Computed values

AlSrBa2O (P4/mmm, No. 123)
functional: r²SCAN
lattice constant a: 5.538 Å
lattice constant c: 5.069 Å
density: 4.328 g/cm³
mean distance to the nearest neighbour: 2.872 Å
mean distance from Al to its 12 nearest neighbours: 3.808 Å

Ir4MnY2Si3 (P-4m2, No. 115), Sc at the Y position (Sc(Y)), site fraction 1/8
functional: r²SCAN
remark: not the ground state
lattice constant a: 4.050 Å
lattice constant c: 10.19 Å
mean distance from the doped site to its 16 nearest neighbours: 3.156 Å
change in volume per atom: -0.623 %

lead(II) oxide (PbO) (P4/nmm, No. 129), Rh at the Pb position (Rh(Pb)), site fraction 1/16
functional: rVV10
lattice constant a: 4.083 Å
lattice constant c: 4.914 Å
mean distance from the doped site to its 4 nearest neighbours: 2.031 Å
change in volume per atom: -1.485 %

D022 Ni3W
functional: r²SCAN
lattice constant a: 3.549 Å
lattice constant c: 7.360 Å
density: 12.89 g/cm³
mean distance to the nearest neighbour: 2.509 Å
shortest distance between two atoms: 2.509 Å

ZnAuGe (F-43m, No. 216)
functional: r²SCAN
lattice constant a: 6.076 Å

Ba4Bi2S (C2/m)
functional: HSE06
lattice constant a: 14.19 Å
lattice constant b: 4.840 Å
lattice constant c: 9.408 Å
density: 5.732 g/cm³
mean distance to the nearest neighbour: 3.301 Å
β of the conventional cell: 116.3 °

GeSi7 (I-42m, No. 121), P at the Si position (P(Si)) (site 2 of 3), site fraction 1/28
functional: r²SCAN
lattice constant a: 5.469 Å
lattice constant c: 10.82 Å
mean distance from the doped site to its 4 nearest neighbours: 2.341 Å
change in volume per atom: -0.802 %

cubic indium arsenide (F-43m, No. 216), Mn at the In position (Mn(In)), doped with 6.25% manganese
functional: r²SCAN
lattice constant a: 6.082 Å
mean distance from the doped site to its 4 nearest neighbours: 2.507 Å
change in volume per atom: -1.310 %

CoAuSn4 (P4/mmm)
functional: r²SCAN
lattice constant a: 4.482 Å
lattice constant c: 6.614 Å
density: 9.134 g/cm³
mean distance to the nearest neighbour: 2.733 Å
mean distance from Co to its 8 nearest neighbours: 2.706 Å

Tl2ZrS3 (P21/m)
functional: r2SCAN+rVV10
lattice constant a: 7.897 Å
lattice constant b: 3.772 Å
lattice constant c: 10.27 Å
experimental value: a = 7.916, b = 3.765, c = 10.275 Å (on the paper's own axes)

Sb4Te3 (R-3m, No. 166), Zr at the Sb position (Zr(Sb)) (6-fold site), site fraction 1/16
functional: r²SCAN
lattice constant a: 4.302 Å
mean distance from the doped site to its 6 nearest neighbours: 2.943 Å
change in volume per atom: 0.550 %

Pb2Cd2S3Se (R-3m), Te substituting for Se, 1 in 4
functional: r²SCAN
lattice constant a: 4.076 Å
lattice constant c: 40.34 Å
mean distance from the doped site to its 6 nearest neighbours: 3.124 Å
change in volume per atom: 1.198 %

ZnRh3La2Ge4 (P-4m2, No. 115)
functional: r²SCAN
lattice constant a: 4.330 Å
lattice constant c: 10.09 Å

indium monosulfide (InS) (Pnnm, No. 58), Bi at the S position (Bi(S)), site fraction 1/16
functional: r²SCAN
lattice constant a: 4.949 Å
lattice constant b: 10.58 Å
lattice constant c: 4.002 Å
mean distance from the doped site to its 3 nearest neighbours: 2.865 Å
change in volume per atom: 5.411 %

TiHfSSe3 (P3m1, No. 156), Sb at the Se position (Sb(Se)) (site 6 of 6), site fraction 1/18
functional: r2SCAN+D3(BJ)
lattice constant a: 3.613 Å
lattice constant c: 24.14 Å
mean distance from the doped site to its 3 nearest neighbours: 2.890 Å
change in volume per atom: -0.258 %

Fe3O4 (I41/amd), P substituting for O, 1 in 16
functional: r²SCAN
lattice constant a: 5.996 Å
lattice constant c: 8.394 Å
mean distance from the doped site to its 4 nearest neighbours: 2.198 Å
change in volume per atom: -0.021 %

corundum-type vanadium sesquioxide, Zr at the vanadium position (Zr(V)), site fraction 1/16
functional: r²SCAN
lattice constant a: 5.021 Å
lattice constant c: 14.04 Å
mean distance from the doped site to its 6 nearest neighbours: 2.097 Å
change in volume per atom: 2.138 %

WZr2Hf2C5 (R3m, No. 160), Na at the Hf position (Na(Hf)) (site 2 of 2), site fraction 1/6
functional: r²SCAN
lattice constant a: 3.262 Å
lattice constant c: 40.03 Å
mean distance from the doped site to its 6 nearest neighbours: 2.447 Å
change in volume per atom: 0.825 %

Al2Mn2YC (P4/mmm, No. 123), Si at the C position (Si(C)), site fraction 1/4
functional: r²SCAN
lattice constant a: 4.011 Å
lattice constant c: 5.565 Å
mean distance from the doped site to its 4 nearest neighbours: 2.219 Å
change in volume per atom: 4.253 %

B2InP2As (Pmm2, No. 25)
functional: r²SCAN
lattice constant a: 3.487 Å
lattice constant b: 3.508 Å
lattice constant c: 15.99 Å
density: 4.641 g/cm³
mean distance to the nearest neighbour: 2.125 Å
mean distance from B to its 4 nearest neighbours: 2.071 Å

ScInSe2 (R3m)
functional: HSE06
lattice constant a: 3.899 Å
lattice constant c: 23.38 Å
density: 5.141 g/cm³
mean distance to the nearest neighbour: 2.852 Å
shortest distance between two atoms: 2.715 Å

Sn5S8Se2 (P-3m1), Br substituting for S (site 3 of 4), 1 in 24
functional: r2SCAN+D3(BJ)
lattice constant a: 3.706 Å
lattice constant c: 30.23 Å
mean distance from the doped site to its 3 nearest neighbours: 2.873 Å
change in volume per atom: 1.360 %

Pd9WMg2 (P4/mmm, No. 123), Sn at the Mg position (Sn(Mg)), site fraction 1/8
functional: r²SCAN
lattice constant a: 3.909 Å
lattice constant c: 11.91 Å
mean distance from the doped site to its 12 nearest neighbours: 2.819 Å
change in volume per atom: 0.461 %

Ir9ZrHf2 (P4/mmm, No. 123), Na at the Hf position (Na(Hf)), site fraction 1/4
functional: r²SCAN
lattice constant a: 3.944 Å
lattice constant c: 11.78 Å
mean distance from the doped site to its 12 nearest neighbours: 2.771 Å
change in volume per atom: -0.595 %